Within r2SCAN meta-GGA, TiAl [P-6m2] is found to have a lattice parameter a of 2.871 Å and a unit-cell parameter c of 4.630 Å.
Within DFT (PBEsol), TaNb4N5 [P-6m2] is found to have a lattice parameter a of 2.933 Å and a unit-cell parameter c of 14.30 Å.
Within DFT (PBE), Y substituting for Zr in ZrWC [P3m1] (1 in 9) is found to have a lattice parameter a of 3.150 Å, a unit-cell parameter c of 5.116 Å, an average distance from the dopant site to its 3 nearest neighbors of 2.383 Å and a relative variation of the volume per atom of 1.019 %.
Within DFT (PBEsol), Se substituting for Br in Cs2AgSbBr6 double perovskite [Fm-3m] (1 in 18) is found to have a lattice parameter a of 11.02 Å, an average distance from the dopant site to its 2 nearest neighbors of 2.560 Å and a relative variation of the volume per atom of -1.635 %.
Within DFT (PBE), substitutional manganese on the iron site in FePt2Ni [P4/mmm] (Mn doping level: 12.5%) is found to have a lattice parameter a of 3.867 Å, a unit-cell parameter c of 3.688 Å, an average distance from the dopant site to its 12 nearest neighbors of 2.710 Å and a relative variation of the volume per atom of 0.289 %.
Within DFT (PBEsol), substitutional sulfur on the arsenic site in cubic BAs [F-43m] (1 in every 16 substituted) is found to have a lattice parameter a of 4.756 Å, an average distance from the dopant site to its 4 nearest neighbors of 1.996 Å and a relative variation of the volume per atom of -1.143 %.
Within DFT (PBEsol), Cd5S3SeTe [R3m] is found to have a lattice parameter a of 4.242 Å, a unit-cell parameter c of 52.18 Å, a volumetric mass density of 5.299 g/cc, a nearest-neighbor distance averaged over all atoms of 2.566 Å and a minimum distance between any two atoms of 2.503 Å.
Within DFT (PBEsol), substitutional cadmium on the gallium site in GaAlO3 [R-3] (1 in every 8 substituted) is found to have a lattice parameter a of 4.924 Å, a unit-cell parameter c of 13.36 Å, an average distance from the dopant site to its 6 nearest neighbors of 2.196 Å and a relative variation of the volume per atom of 2.366 %.
Within DFT (PBE), L12 Fe3Pt [Pm-3m] is found to have a lattice parameter a of 3.735 Å, a volumetric mass density of 11.55 g/cc, a nearest-neighbor distance averaged over all atoms of 2.641 Å and a minimum distance between any two atoms of 2.641 Å. Measurements on it find a = 3.727 Å.
GeSb2SeTe3 [R3m] ((0001) biaxial strain ε∥ = -1.5%, ordered-cell indexing) was studied in rVV10, where its lattice parameter a equals 4.225 Å and its unit-cell parameter c equals 41.95 Å.
Within DFT (PBEsol), Nb2CN [P-6m2] is found to have a lattice parameter a of 2.982 Å, a unit-cell parameter c of 5.693 Å, a volumetric mass density of 8.025 g/cc, a nearest-neighbor distance averaged over all atoms of 2.231 Å and a minimum distance between any two atoms of 2.228 Å.
Within DFT (PBE), SiO2 [Ima2] is found to have a lattice parameter a of 9.846 Å, a lattice constant b of 8.697 Å and a unit-cell parameter c of 5.180 Å.
Substitutional bismuth on the sulfur site (next to 2 Pb and 4 Sn) in Pb3SnS4 [P4/mmm] (Bi doping level: 12.5%) was studied in r2SCAN meta-GGA, where its lattice parameter a equals 4.241 Å, its unit-cell parameter c equals 12.06 Å, its average distance from the dopant site to its 6 nearest neighbors equals 3.064 Å and its relative variation of the volume per atom equals 3.537 %.
Ni3GeSi2 [Pmmn] was studied in DFT (PBE), where its lattice parameter a equals 3.153 Å, its lattice constant b equals 9.843 Å, its unit-cell parameter c equals 4.753 Å, its volumetric mass density equals 6.865 g/cc, its nearest-neighbor distance averaged over all atoms equals 2.364 Å and its minimum distance between any two atoms equals 2.361 Å.
HfTiSi4 [Amm2] was studied in DFT (PBE), where its lattice parameter a equals 3.618 Å, its lattice constant b equals 3.613 Å, its unit-cell parameter c equals 14.14 Å, its volumetric mass density equals 6.086 g/cc, its nearest-neighbor distance averaged over all atoms equals 2.538 Å and its minimum distance between any two atoms equals 2.409 Å.
Sr2HfTiO6 [P4/mmm] was studied in DFT (PBE), where its lattice parameter a equals 5.714 Å, its unit-cell parameter c equals 4.076 Å, its volumetric mass density equals 6.210 g/cc, its nearest-neighbor distance averaged over all atoms equals 2.164 Å and its average distance d_avg from Hf to the 6 nearest atoms equals 2.064 Å.